DFT results

1. VW₃CN [Imm2], +1.5% biaxial strain in the (010) plane: HSE12s calculated band gap 0.00 eV
2. ZrMgNa₂Se₄ [P2/m], +1% biaxial strain in the (010) plane: r2SCAN meta-GGA calculated band gap 0.99 eV
3. indium vanadate-III, -0.75% biaxial strain in the (100) plane: r2SCAN meta-GGA calculated band gap 3.59 eV
4. LiCs₂Sb [F-43m]: HSE06 hybrid DFT calculated band gap 1.45 eV
5. Al₂Pt₄TiSc [P4/mmm]: HSE06 hybrid DFT calculated band gap 0.00 eV
6. Sb2SnSe5 [P1], -2.4% biaxial strain in the (001) plane: HISS calculated band gap 2.34 eV
7. NiV [P4/nmm]: HSE03 calculated band gap 0.00 eV
8. OsMn₂Si [Pmmm], on the lattice of Mn2FeSi: PBEsol+SOC calculated band gap 0.00 eV
9. ScYRb₂Se₄ [P2/m], +1.2% uniaxial strain along [001]: GW (G₀W₀@PBEsol) calculated band gap 2.99 eV
10. TaWMo2Si8 [Pmmm]: HSE06 hybrid DFT calculated band gap 0.00 eV
11. 2H-WS2 [P63/mmc], +2.25% uniaxial strain along [11-20], other dimensions held: DD-r²SCANH calculated band gap 1.43 eV [expt.: unstrained WS2 (2H, P63/mmc): band gap 1.35 eV (single crystal, 300 K, indirect, optical absorption)]
12. RhMo₂C [P6₃/mmc]: HSE06 hybrid DFT calculated band gap 0.00 eV
13. CuLaO₂ [P6₃/mmc]: PBEsol+U calculated band gap 2.99 eV
14. TaLi₇O₆ [R3], -2.4% biaxial strain in the (0001) plane: HISS calculated band gap 7.05 eV
15. SnO₂ (stannic oxide) [Pnma], on the lattice of TiO2: DD-PBE0 calculated band gap 4.91 eV [expt.: unstrained SnO2 (rutile, P42/mnm): band gap 3.8 eV (powder, UV-vis-NIR diffuse reflectance)]
16. Hg₂MgO₃ [Immm]: HSE06 hybrid DFT calculated band gap 0.00 eV
17. Hf₂N₂Se [P6₃/mmc]: HSE12 calculated band gap 1.71 eV
18. Mg₃Sb₂ (magnesium antimonide) [P-3m1]: DFT-LDA (remark: doubtful: the gap is so narrow that the bands may be crossed or inverted) calculated band gap 0.11 eV [expt.: band gap 0.82 eV (α, 298 K)]
19. chalcopyrite silver aluminium telluride, +0.8% biaxial strain in the (110) plane: HSE06 hybrid DFT calculated band gap 2.02 eV [expt.: unstrained AgAlTe2 (I-42d): band gap 2.27 eV]
20. Pd₂Au [Fm-3m]: HSE12 calculated band gap 0.00 eV
21. LiNaH₂Se₂ [P1]: HSEsol calculated band gap 3.64 eV
22. MgCdS2 [P-4m2]: B3LYP calculated band gap 3.44 eV
23. CdAuCsSe₂ [Cmme]: DD-r²SCANH calculated band gap 3.35 eV
24. MoTi₂Zr [P4/mmm]: LDA (VWN) calculated band gap 0.00 eV